Calculated properties

We ran HSE06 on Zr5Zn2Al [I4/mmm] and found that its density of states within about 0.2 eV of the Fermi level is 0.720 states/eV per atom, its shear modulus (Hill average) is 38.45 GPa, its Young's modulus (Hill average) is 102.4 GPa, its elastic constant C11 is 149.0 GPa, its elastic constant C12 is 72.07 GPa and its elastic constant C13 is 89.90 GPa.

When hexagonal GaTe [P6₃/mmc, no. 194] (at 2 gigapascals) is calculated with HSE06+D3(BJ), the calculated band gap is 0.59 eV. As measured, GaTe (P63/mmc) has a smallest direct gap of 1.45 eV (film, optical transmission).

We ran r²SCAN on Sc₄PdNi₃ [R3̄m, no. 166] and found that its formation energy is -0.59 eV/atom.

When CaPb2Te3 [Immm] (+1% uniaxial strain along [010]) is calculated with r²SCAN, the hole mass (harmonic mean over directions) is 0.184 m_e, the energy relative to the unstrained cell is 1.043 meV/atom and the uniaxial stress, positive in tension is 0.983 GPa.

We ran HSE06 on Ti₂Si₃C₅ [I4̄m2, no. 119] (in the unit cell of Hf₂Si₃C₅) and found that its calculated band gap is 1.12 eV.

When ordered Sc₂S₀.₅Se₀.₅Te₂ [R3m, no. 160] is calculated with rev-vdW-DF2, the formation energy is -1.39 eV/atom.

We ran HSE06 on ZrMn₄In [F4̄3m, no. 216] (↑↑↓↓) (remark: doubtful: it includes the strain energy of another functional's geometry) and found that its energy relative to the parallel start is -106.9 meV per Mn atom.

We ran PBEsol on Co5NiO8 [F-43m] (remark: doubtful: the cell isn't fully relaxed) and found that its net magnetic moment is 0.36 μB/atom.